{"compound": "Hf3Zr2C4N", "space_group": "Cm", "system": "-1% biaxial strain in the (100) plane", "method": "DFT-PBEsol", "mean atomic volume [Å3/atom]": 12.1}
{"compound": "Mg1 O6 Zn5", "space_group": "Cm", "system": "(001) in-plane biaxial strain of +0.8%", "method": "DFT-PBE", "mean atomic volume [Å3/atom]": 12.5}
{"compound": "ordered Sn0.5Si0.5O2", "space_group": "Cc", "system": "-1.2% [010] uniaxial strain", "method": "DFT-PBEsol", "mean atomic volume [Å3/atom]": 16.4}
{"compound": "lacunar spinel Mo4AlS8", "space_group": "F-43m", "method": "AM05", "mean atomic volume [Å3/atom]": 17.4, "observed": "volume 17.65 Å³/atom (diffraction)"}
{"compound": "Cs1 O2 V1", "space_group": "P4/mmm", "method": "DFT-PBEsol", "remark": "not the ground state", "mean atomic volume [Å3/atom]": 16.5}
{"compound": "Ag3 Al1 Cu3 Sn1", "space_group": "Pm", "method": "DFT-r2SCAN", "mean atomic volume [Å3/atom]": 15.5}
{"compound": "Bi1 Li2 N4 Ta1", "space_group": "C2/m", "method": "DFT-PBE", "mean atomic volume [Å3/atom]": 12.1}
{"compound": "Cd1 Li2 S4 Sn1", "space_group": "I-42m", "method": "PBEsol+D3", "mean atomic volume [Å3/atom]": 21.7, "observed": "Cd1 Li2 S4 Sn1 (Pmn21): volume 22.48 Å³/atom (296 K, diffraction)"}
{"compound": "ordered SnS1.5Se0.5", "space_group": "P3m1", "method": "vdW-DF-C09", "mean atomic volume [Å3/atom]": 22.3}
{"compound": "Ge2 Sn1 Te3", "space_group": "P1", "method": "DFT-PBE", "mean atomic volume [Å3/atom]": 30.0}
{"compound": "Co9Cu", "space_group": "Amm2", "method": "DFT-PBE", "mean atomic volume [Å3/atom]": 11.0}
{"compound": "Hg2 Sr1", "space_group": "P6/mmm", "method": "PET-MAD-S 1.6 (machine-learned potential)", "mean atomic volume [Å3/atom]": 28.7, "observed": "volume 27.13 Å³/atom (diffraction)"}